Simulation summary

compound; symmetry; case; theory; remark; result; measured
monoclinic B2EuS4; P2_1/c; -; r2SCAN; -; "modulus of elasticity in shear 29 GPa; Young's modulus 72 GPa"; -
ScAsTe; Pnma; -; r²SCAN+rVV10; -; "theoretical density 6.16 g/cc; E_hull (compound itself excluded from the hull) 22 meV per atom; E_coh 4.38 eV per atom"; -
tetragonal B2Mo2Zr; P4/mbm; spin-orbit: if heavy; isotropic Eliashberg theory in r²SCAN; -; Tc (iso. Eliashberg, r2SCAN, incl. any SOC correction) 0.0 K; -
La7Pb3O2; Cmmm; -; r2SCAN; -; "modulus of elasticity in shear 29 GPa; Young's modulus 76 GPa"; -
monoclinic Ga2Mg2N4Sr; Cm; -; r2SCAN; -; "theoretical density 4.77 g/cc; E_hull (compound itself excluded from the hull) -28 meV per atom; E_coh 4.17 eV per atom"; Ga2Mg2N4Sr (tetragonal, I4/m): density = 4.77 g/cm³ (173 K, calculated from X-ray cell)
2H-MoSe2; P63/mmc; -; r²SCAN+rVV10; -; "lattice contribution to the thermal conductivity along a at 300 K (Boltzmann transport, r2SCAN functional) 49.22 W/mK; lattice thermal conductivity along the b axis at 300 K (BTE, r2SCAN) 49.22 W/mK; phonon thermal conductivity along the c axis at 300 K from r2SCAN Boltzmann transport calculations 3.13 W/mK; mean free path above which phonons carry half of the heat at 300 K (Boltzmann transport, r²SCAN) 121.9 nm; κL (avg., isotopically pure, 300 K, r2SCAN-BTE) 37.17 W/mK; four-phonon scattering fraction for heat-carrying modes at 300 K from the Boltzmann transport equation with r2SCAN 1.9 %"; thermal conductivity = 30 W/(m K) (in the basal plane, 295 K, frequency-domain magneto-optical Kerr effect), thermal conductivity = 2.5 W/(m K) (along c, 295 K, time-domain thermoreflectance)
aragonite-type strontium carbonate; -; -; HSE06+D3; -; "calculated Eg (direct) 6.52 eV; theoretical density 3.88 g/cc; E_hull (compound itself excluded from the hull) -452 meV per atom"; density = 3.8 g/cm³ (strontianite, specific gravity)
matlockite-type neodymium oxide chloride; -; wavelength: 160, thickness: 2000, diameter: 50, bias: 3, gap: HSE06, bands: semilocal; a photodiode's simulation (drift-diffusion, with HSE06's gap and AMSET on r²SCAN's bands); -; "photodiode 3 dB bandwidth 2.28 GHz; photodiode quantum efficiency (QE) at 160 nm 100 %; bandwidth-efficiency product 2.28 GHz; J_sat 242.3 A/cm²"; -
tetragonal CdGeLi2Te4; I-42m; -; HSE06; -; calculated Eg 1.53 eV; -
tetragonal Mo2Si; I4/mcm; -; r2SCAN; -; r2SCAN electron-phonon resistivity at 300 K in the lowest-resistivity direction, including any SOC correction 21.99 uOhm cm; -
rhombohedral C3NTi4; R-3m; -; r2SCAN; -; "λep⟨(ħω)²⟩ in r²SCAN, including any correction for spin–orbit coupling 766 meV²; ωln 46.1 meV"; -
monoclinic Cd2Te5Tl5; C2/m; -; r²SCAN+rVV10; -; "transport spin polarization (negative if minority spins dominate) 0.00 %; rms Fermi velocity 5.31 10⁵ m/s; smallest unscreened plasma frequency for any polarisation direction 2.04 eV; resistivity–MFP product 56.9 10⁻¹⁶ Ω m²; ρλ along the best axis 47.1 10⁻¹⁶ Ω m²; ρ0λ along the worst transport axis 65.4 10⁻¹⁶ Ω m²"; -
Ba3Ga3TaSi2O14; P321; -; r2SCAN; -; "lattice contribution to the thermal conductivity along a at 300 K (Boltzmann transport, r2SCAN functional) 2.52 W/mK; lattice thermal conductivity along the b axis at 300 K (BTE, r2SCAN) 2.52 W/mK; phonon thermal conductivity along the c axis at 300 K from r2SCAN Boltzmann transport calculations 3.79 W/mK; mean free path above which phonons carry half of the heat at 300 K (Boltzmann transport, r²SCAN) 48.0 nm; κL (avg., isotopically pure, 300 K, r2SCAN-BTE) 2.96 W/mK; four-phonon scattering fraction for heat-carrying modes at 300 K from the Boltzmann transport equation with r2SCAN 7.0 %"; -
hexagonal HfMn6Sn6(10-10) surface; P6/mmm; -; r2SCAN; -; surface formation energy 0.99 J/m2; -
KSbS2; C2/c; -; r²SCAN+rVV10; -; incompressibility 21 GPa; -
tetragonal BeHgN4Si2(100) surface; I-4; -; r2SCAN; -; surface formation energy 1.57 J/m2; -
triclinic Bi4O19Ru6; P1; -; r2SCAN; -; incompressibility 81 GPa; -
orthorhombic Ag4BaSe3; Cmcm; -; AMSET without the carriers' screening of phonons (r²SCAN's bands fitted to HSE06's, with spin-orbit coupling); -; "polar optical phonon (POP) fraction of intrinsic hole scattering at 600 K 99 %; AMSET p-type PF_best/PF_worst at 600 K and the optimal doping for the best axis 7.9; AMSET best-axis power factor S²σ at optimal hole doping at 600 K 8.4 μW/(cm K²); AMSET-predicted p-type electrical conductivity at a carrier density of 10¹⁹ cm⁻³ and T = 600 K 25 S/cm; hole drift mobility μ computed using AMSET at a carrier density of 10¹⁹ cm⁻³ and 600 K 16 cm²/(V s)"; -
BaSiO3; R-3m; element: Si; r²SCAN, harmonic; -; "min. optical phonon freq. at Γ (DFT-r2SCAN, neg. if imag.) 111 1/cm; max. phonon frequency at q = 0 (r2SCAN, without NAC) 802 1/cm; lowest cell-doubling phonon frequency (r2SCAN, negative if imaginary) 77 1/cm; wavenumber of the largest imaginary mode at the r²SCAN level (written as negative, 0 if absent) 0 1/cm; r²SCAN maximum phonon frequency ω_max 813 1/cm; average phonon frequency ⟨ω⟩ calculated with r2SCAN 395 1/cm"; -
cubic LiSn(110) surface; Fd-3m; -; r²SCAN+rVV10; perhaps lowered by a distortion; surface formation energy 0.32 J/m2; -
tetragonal Ag2GaInSe4; I-4; temperature: 300; Boltzmann equation in PET-OMAD, on a structure that the potential relaxed and DFT didn't; -; "average phonon thermal conductivity at 300 K from Boltzmann transport with an ML potential 0.94 W/mK; MLIP-BTE lattice thermal conductivity κL in the best-conducting direction at 300 K 0.98 W/mK; smallest principal value of the MLIP-based BTE lattice thermal conductivity tensor at 300 K 0.87 W/mK; κL,max/κL,min at 300 K (MLIP, BTE) 1.12; directionally averaged lattice thermal conductivity κL of the isotopically pure crystal at 300 K from the phonon BTE with an ML potential 0.95 W/mK; phonon ⟨Γ/ω⟩ at 300 K (MLIP, BTE) 5.79 %"; -
monoclinic AgF4OV; P2_1/c; -; HSE06; -; calculated Eg 3.32 eV; -
ZrTaB4; P6/mmm; -; r2SCAN; -; "avg. imaginary dielectric constant from band-to-band transitions (800–2500 nm) 26.4; mean absorption cross section per unit volume of a small sphere in water at wavelengths from 700 to 1350 nm 4.5 μm² per μm³; mean absorption cross section per unit volume of a small sphere in water at wavelengths from 400 to 700 nm 19.3 μm² per μm³"; -
tetragonal BiGdTe; P4/nmm; -; r2SCAN; -; net magnetization 0.00 μB/atom; -